First-principles data

At the PBE0@PBE level, the (100) face of orthorhombic GaLiS2 (Pna21) (13.1 Å slab) shows a valence band maximum below the vacuum level of 7.2 eV.
At the r2SCAN level, the (311) face of cubic Sn (Fm-3m) (8.6 Å slab) (remark: doubtful: the cells may differ in a second way, such as a distortion that only some of them made, so their differences needn't come from the stated change) shows a mean density of states in a window of roughly ±0.2 eV centred on EF of 0.503 states/eV per atom.
According to LDA, Bi2Sb4Se6Te3 (C2/m) has a lowest zone-center optical phonon frequency (negative if imaginary) of 42.93 cm-1.
At the PET-OMAD-S (machine-learned potential) level, the neutral point defect Se_Te (next to 3 Mo) in trigonal MoSe2Te2W (P3m1) (24-site supercell, all Δμ = 0 relative to the elemental phases) (remark: doubtful: it includes the strain energy of another functional's geometry) shows an E_f of -0.7 eV.
According to rev-vdW-DF2, a sheet of CdP2SnS6 (R-3) (2 layers) has an E_vac − E_CBM of 4.2 eV.
According to PBE, cubic ordered CoAl0.75Ga0.25 (Im-3m) has a calculated density of 6.866 g/cm3, a mean nearest-neighbour distance of 2.476 Å, a lattice parameter a of 5.717 Å, an average nearest-neighbor distance around Ga (CN = 8) of 2.476 Å and an average nearest-neighbor distance around Al (CN = 8) of 2.476 Å.
At the PBE level, the (11-20) face of trigonal ClFLi2 (P3m1) (10.7 Å slab) shows a mean nearest-neighbour distance of 1.954 Å, a slab thickness d between the centres of the outermost atoms of 9.708 Å and a separation of the closest pair of atoms of 1.776 Å.
According to MACE-MPA-0 (machine-learned potential), the neutral point defect Bi_As (next to 3 Bi) in rhombohedral As5Bi3 (R3m) (in the bismuth-rich limit, using a cell of 32 atoms) has an E_f of 0.5 eV.
According to PBE, a slab model of the (100) surface of O2Zr (approx. thickness 8 Å, S instead of the outermost O) has a calculated band gap of 1.4 eV.
At the optB86b-vdW level, trigonal Mg2S3Sn (P-3m1) shows a calculated band gap of 1.1 eV.
According to revPBE, the (001) face of bcc Au (11.6 Å slab) has an E_vac − EF of 4.8 eV. In the lab, Au (fcc, Fm-3m) shows a work function of 5.47 eV (single crystal, (001) face).
According to revPBE, orthorhombic Al7As4GaP4 (Pmm2) has a calculated largest gap near EF of 1.340 eV and a calculated occupied-unoccupied gap of 1.340 eV.
According to optB88-vdW, the (100) surface of VNbO4 (Imm2) (6.0 Å film) (remark: doubtful: it includes the strain energy of another functional's geometry) has a γ_surf of 0.6 J m⁻².
According to GFN1-xTB (tight binding), SiGe4C3 (P-43m) has a mean atomic volume of 15 Å³ per atom.
According to HSE06@PBE, the (110) face of zincblende SZn (F-43m) (17.1 Å slab) has an E_vac − E_CBM of 3.3 eV. Experiment gives it an electron affinity of 3.8 eV ((110) face, photoemission ionisation energy minus band gap).
At the HSE06 level, rhombohedral BiSbSnTe4 (R3m) shows a calculated band gap of 0.5 eV.
At the PBE level, L12 Fe3Ga (Pm-3m) shows a magnetization M of 1.7 μ_B/atom.
According to PBE+D3(BJ), a two-dimensional structure of monoclinic HfS3 (P21/m) (2-layer slab) has a hole eff. mass (directional harmonic avg.) of 0.480 m_0.
At the PBE level, the (001) face of cubic Ti (Fm-3m) (10.3 Å slab) shows an E_vac − EF of 4.0 eV. As measured, Ti (P63/mmc) has a work function of 4.33 eV (approximate).
At the LDA level, InGa2Se2S (Cm) shows a calculated lowest direct band-gap energy E_dir of 0.575 eV.
According to LDA, trigonal Ge2S5SbSc (P3m1) (remark: doubtful: it includes the strain energy of another functional's geometry) has an enthalpy of formation of -0.8 eV/atom.
According to EAM (force field), Zr2Ag (I4/mmm) (remark: doubtful: it relaxed to a cell whose proportions differ from the given one's by over 8%) has a mean atomic volume of 21 Å³ per atom. In experiments on it, the volume is 21.08 Å³/atom (diffraction).
At the PBEsol level, Ti3SiC4 (P-43m) shows a bulk modulus B of 179 GPa.
At the r²SCAN+rVV10 level, the (10-10) surface of WMoSi2 (P-3m1) (10.7 Å film) shows a mean density of states in a window of roughly ±0.2 eV centred on EF of 0.539 states/eV per atom.
At the HSEsol level, trigonal ordered Ga0.5Al0.5As (P3m1) shows a calculated largest gap near EF of 1.623 eV and a calculated occupied-unoccupied gap of 1.623 eV.
According to vdW-DF-cx, a two-dimensional structure of trigonal NbSSe (P-3m1) (4-layer slab) has an E_vac − EF of 5.8 eV.
According to PBE, the neutral point defect Ta_Nb (site 1 of 2) in monoclinic C3Nb4Ta2 (C2/m) (simulation box of 27 atoms) has a mean density of states in a window of roughly ±0.4 eV centred on EF of 0.404 states/eV per atom.
According to PBE, the (010) face of orthorhombic PRuZr (Pnma) (5.8 Å slab) has a mean density of states in a window of roughly ±0.2 eV centred on EF of 0.657 states/eV per atom.
At the PBE level, the neutral point defect In_Al in trigonal AlAsIn2Sb2 (P3m1) (24-site supercell, all Δμ = 0 relative to the elemental phases) (remark: doubtful: it includes the strain energy of another functional's geometry) shows an E_f of 0.4 eV.
At the LDA level, the point defect In_Ga (site 2 of 3) in monoclinic ordered Ga0.5Al0.5Sb (Pm) (1 out of 6) (remark: doubtful: it includes the strain energy of another functional's geometry) shows a substitutional energy of 0.1 eV.
According to PBE, the neutral point defect Cu_In in cubic CuIn2 (Fm-3m) (simulation box of 24 atoms) has a mean density of states in a window of roughly ±0.4 eV centred on EF of 0.348 states/eV per atom.
At the r2SCAN level, the (110) face of monoclinic HfMoN2O2 (C2/m) (11.2 Å slab) shows an E_vac − E_CBM of 4.5 eV.